1. In3GaP4 (I-43m): LDA atomic volume 19.1 Å^3/atom
2. NbTa3Al4 (Pmmm, orthorhombic): GGA-PBE atomic volume 16.8 Å^3/atom
3. FePtNi6 (Cmcm, orthorhombic), -0.75% biaxial strain in the (010) plane: GGA-PBEsol atomic volume 11.1 Å^3/atom
4. rutile HfO2, started as Imma: GGA-PBE atomic volume 12.8 Å^3/atom [observed: HfO2 (P21/c): volume 11.53 Å³/atom (diffraction)]
5. SiGe (Pm, monoclinic), -1.6% uniaxial strain along [010]: GFN1-xTB (tight binding) atomic volume 22.9 Å^3/atom
6. Co2RhNiP2 (P-62m, hexagonal), at 5 GPa: GGA-PBE atomic volume 11.4 Å^3/atom
7. Ca2SeTe (R-3m), -1% biaxial strain in the (10-10) plane: PET-OMAD-S (machine-learned potential) atomic volume 27.7 Å^3/atom
8. CuGaS2 (P4/mmm): LDA atomic volume 15.0 Å^3/atom [observed: CuGaS2 (I-42d): volume 18.75 Å³/atom (diffraction)]
9. rock salt YAs: GGA-PBEsol atomic volume 23.7 Å^3/atom [observed: volume 24.21 Å³/atom (diffraction)]
10. TaNb3P4 (C2, monoclinic), +3% biaxial strain in the (010) plane: PET-OMAD-S (machine-learned potential) atomic volume 16.0 Å^3/atom
11. ScMoGa2 (Pmm2, orthorhombic), +1% biaxial strain in the (001) plane: GGA-PBEsol atomic volume 16.9 Å^3/atom
12. Fe5PtNi4 (P4/mmm, tetragonal): PET-OMat-S (machine-learned potential) atomic volume 11.8 Å^3/atom
13. Sr2AlSbO6 (Fm-3m, cubic): PET-MAD-S 1.6+D3(BJ) (machine-learned potential) atomic volume 11.6 Å^3/atom
14. 2H-GaP, -0.8% uniaxial strain along [0001]: GGA-PBEsol atomic volume 20.0 Å^3/atom [observed: unstrained GaP (F-43m): volume 20.24 Å³/atom (diffraction)]
15. CoNi2Si6 (Immm, orthorhombic): GFN1-xTB (tight binding) atomic volume 14.4 Å^3/atom
16. Hg3Zn2Se2Te3 (R3m, rhombohedral), -1.2% uniaxial strain along [11-20]: Stillinger-Weber (force field) atomic volume 28.9 Å^3/atom
17. AlB2-type WB2: GGA-PBEsol atomic volume 8.7 Å^3/atom [observed: volume 8.03 Å³/atom (diffraction)]
18. Mo7Ag (C2/m, monoclinic): PET-OMat-S (machine-learned potential) atomic volume 16.0 Å^3/atom
19. Mg2CdZn3Se6 (P3m1, trigonal): GGA-PBEsol atomic volume 24.6 Å^3/atom
20. MgCd3O4 (Cm): r²SCAN atomic volume 15.1 Å^3/atom
21. ScAgC2 (P4/nmm, tetragonal), at 2 GPa: GGA-PBE atomic volume 12.8 Å^3/atom
22. Ni6BSi2 (P-62m, hexagonal): GGA-PBE atomic volume 10.3 Å^3/atom [observed: volume 10.38 Å³/atom (diffraction)]
23. Cd4S2SeTe (Cm, monoclinic), -1% biaxial strain in the (001) plane: r²SCAN atomic volume 28.3 Å^3/atom
24. Tl2ClBr (P4/mmm, tetragonal): SevenNet-0 (machine-learned potential) atomic volume 36.7 Å^3/atom
25. ZnSiO3 (C2/m, monoclinic), -0.8% biaxial strain in the (010) plane: vdW-DF2 atomic volume 10.2 Å^3/atom [observed: unstrained ZnSiO3 (C2/c): volume 11.05 Å³/atom (diffraction)]
26. MgZn3O4 (P3m1, trigonal), -0.8% biaxial strain in the (0001) plane: PET-OMat-S (machine-learned potential) atomic volume 12.3 Å^3/atom
27. cubic CaTiO3 (Pm-3m, cubic), at 1.5 GPa: GGA-PBEsol atomic volume 11.3 Å^3/atom [observed: CaTiO3 (Pnma) at ambient pressure: volume 11.18 Å³/atom (298 K, diffraction)]
28. HgZnTe2 (R3m, rhombohedral): LDA atomic volume 29.5 Å^3/atom
29. CdZn2S3 (Imm2, orthorhombic), -0.5% biaxial strain in the (100) plane: PET-OMat-S+D3(BJ) (machine-learned potential) atomic volume 21.1 Å^3/atom
30. Hf4ZrC5 (R-3m), -0.75% biaxial strain in the (0001) plane: PET-OMAD-S (machine-learned potential) atomic volume 12.2 Å^3/atom
31. In2GaAlN4 (P3m1, trigonal): SCAN atomic volume 13.2 Å^3/atom
32. Mg2HfNbO6 (P4/mmm): SevenNet-0 (machine-learned potential) atomic volume 13.3 Å^3/atom